| formula | symmetry | case | observed | method | remark | result |
|---|---|---|---|---|---|---|
| La3Sn(110) slab | Pm-3m | - | - | r2SCAN | - | work function 2.8 eV |
| Sc3Ga2Ge3 | Cmcm | - | - | r2SCAN | - | bulk modulus 90 GPa |
| GaAl2Sb3 | Cc | - | - | r2SCAN+rVV10 | - | volume 29 Å³ per atom |
| forsterite (Mg2SiO4) | Pnma | - | - | r2SCAN | - | energy of a vacancy of O in a face 5.91 eV |
| LaNi2Rh3 | P6/mmm | - | - | r2SCAN | - | density 9.75 g/cm³; energy above competing phases 4 meV/atom; states at Fermi level 0.94 per eV per atom |
| HfNiIr2 | P4/mmm | - | - | r2SCAN | - | calculated band gap 0.0 eV |
| ordered Ba1.5Sr1.5SbN | P6_3/mmc | - | - | r2SCAN | - | density 5.15 g/cm³; energy above competing phases 13 meV/atom; cohesive energy 3.71 eV/atom |
| Ca2ScSbO6 | P2_1/c | - | - | r2SCAN | - | density 4.68 g/cm³; energy above competing phases -54 meV/atom; cohesive energy 5.74 eV/atom |
| ordered Ga1.5Al0.5O3 | R-3 | - | Ga1.5Al0.5O3 (alloy, monoclinic beta, C2/m): band gap 5.15 eV (film, XPS energy loss onset) | HSE06 | - | calculated least direct gap 5.42 eV |
| RhGeTe | Pbca | - | - | r2SCAN+rVV10 | - | volume 20 Å³ per atom |
| Au5Pb | P-62m | - | - | r2SCAN+rVV10 | - | energy of formation 0.0 eV per atom |
| ordered Sr2Mg0.125Zn0.875P2 | P1 | - | - | HSEsol | - | volume 25 Å³ per atom |
| Mg4CdTe5 | P3m1 | Ag on Cd's site | - | r2SCAN+rVV10, against HSE06's band edges | - | defect's acceptor level, above the valence-band top 0.91 eV; defect's deepest level, from the nearer band edge 0.91 eV |
| MoGa31Sb8As24 | Cm | - | - | r2SCAN+rVV10 | - | volume 24 Å³ per atom |
| orthorhombic CuS(001) slab | Cmcm | - | - | r2SCAN | - | adsorption energy of whole H2O in r2SCAN -0.24 eV |
| MoPt3 | Pm-3m | - | - | r2SCAN | - | calculated band gap 0.0 eV |
| delafossite KCeS2 | - | - | - | r2SCAN | the magnetic order is undecided | net moment 0.2 μB per atom |
| AgIn3As2S2(114) slab | P-4m2 | - | - | HSE06, as a correction to r2SCAN+rVV10 | - | ionisation energy by HSE06 5.56 eV; electron affinity by HSE06 4.77 eV |
| C11b TaNi2 | - | - | - | r2SCAN | - | shear modulus 86 GPa; Young's modulus 231 GPa |
| Zr4CN | C2/m | - | - | r2SCAN | - | volume 17 Å³ per atom |
| Cs2PbTe2 | P2_1/c | - | - | HSE06 | - | calculated least direct gap 1.76 eV; calculated band gap with spin-orbit coupling 1.37 eV |
| Hf36AlSn18P17 | P-3m1 | - | - | r2SCAN | - | net moment 0.0 μB per atom |
| Pb2Bi2Te5 | P-3m1 | - | - | HSE06+D3 | - | volume 32 Å³ per atom |
| Hf4Co2Cd5 | P2/m | - | - | BEEF-vdW | - | volume 20 Å³ per atom |
| CaLaAlO4 | I4mm | - | - | LDA | - | shear modulus 96 GPa; Young's modulus 244 GPa |
| Ca2ZrO4 | Pbca | - | - | r2SCAN | - | volume 14 Å³ per atom |
| NaCl-type ErBi | - | - | - | r2SCAN+rVV10 | 4f moments left out | net moment 0.0 μB per atom |
| NaSmSe2 | R-3m | - | - | r2SCAN+rVV10 | - | density 5.26 g/cm³; energy above competing phases -115 meV/atom |
| La3Ni3Zn | Cmcm | - | - | r2SCAN+rVV10 | - | shear modulus 9 GPa; Young's modulus 25 GPa |
| Y3InO6 | Ia-3 | - | - | HSE06 | - | energy of formation -3.2 eV per atom |
| Ba5(BO3)3F | Pnma | - | - | r2SCAN | - | density 5.02 g/cm³; energy above competing phases -16 meV/atom; cohesive energy 6.21 eV/atom |
| HAsO3 | P21/c | - | - | HSE06 | - | energy of formation -1.1 eV per atom |